NbCoB$_{2}$ [Pnma]
functional: PBEsol
volume per atom: 9 Å³/atom
expt.: volume = 9.72 Å³/atom (diffraction)

ordered Hf$_{0.25}$Ti$_{0.75}$ [P6/mmm]
functional: r2SCAN
volume per atom: 19 Å³/atom

zinc-blende Ge$_{0.5}$Si$_{0.5}$ [F$\bar{4}$3m]
functional: r2SCAN
volume per atom: 21 Å³/atom

Sr$_{4}$Sb$_{2}$O [I4/mmm]
functional: r2SCAN+rVV10
volume per atom: 33 Å³/atom